rev-vdW-DF2 run on W2Se3S (space group Cm), (001) plane strained biaxially by +0.8% finished: atomic volume = 20.3 Å^3/atom
PBEsol run on tetragonal K2SnCl6 (space group P4/mnc) finished: atomic volume = 27.2 Å^3/atom [experiment: volume = 27.61 Å³/atom (diffraction)]
MACE-MPA-0 (machine-learned potential) run on MgLaYO4 (space group I4mm) finished: atomic volume = 13.1 Å^3/atom
PET-OMAD-S (machine-learned potential) run on ZrNb3Mo2N6 (space group P3m1), (0001) plane strained biaxially by +1.2% finished: atomic volume = 10.8 Å^3/atom
PET-OMat-S (machine-learned potential) run on WSiC2 (space group R3m) finished: atomic volume = 11.7 Å^3/atom
PBE run on WSe3 (space group P4/ncc) (remark: doubtful) finished: atomic volume = 32.8 Å^3/atom
PBE run on Hf2Ta2NbC5 (space group R-3m), (0001) plane strained biaxially by +2% finished: atomic volume = 11.9 Å^3/atom
PBE run on Hf3SiO8 (space group C2/m) finished: atomic volume = 11.4 Å^3/atom
PET-MAD-S 1.6 (machine-learned potential) run on TiNbCN (space group R3m) finished: atomic volume = 10.5 Å^3/atom
revPBE run on GeHfO4 (space group F-43m) finished: atomic volume = 26.4 Å^3/atom [experiment: GeHfO4 (I41/a): volume = 10.34 Å³/atom (diffraction)]
rev-vdW-DF2 run on Ga2Se2Te (space group R3m) finished: atomic volume = 23.7 Å^3/atom [experiment: Ga2Se2Te (I41md): volume = 28.26 Å³/atom (diffraction)]
PBE+D3(BJ) run on PtS2 (space group P-3m1), +1% uniaxial strain along [1-100] finished: atomic volume = 17.3 Å^3/atom [experiment: unstrained PtS2 (P-3m1): volume = 18.26 Å³/atom (diffraction)]
PBEsol run on La4AgAuCu2Se8 (space group P2), -3% uniaxial deformation along [010] finished: atomic volume = 23.2 Å^3/atom
WC run on Y2HfTiO7 (space group C2/m), C2/m ordered phase, 100% dissimilar pairs finished: atomic volume = 15.3 Å^3/atom
PBEsol run on Nb3Ta3PtAl (space group R3), +1.5% biaxial strain in the (0001) plane finished: atomic volume = 17.2 Å^3/atom
Stillinger-Weber (force field) run on Cd4Zn2S3Se3 (space group P3m1) finished: atomic volume = 24.5 Å^3/atom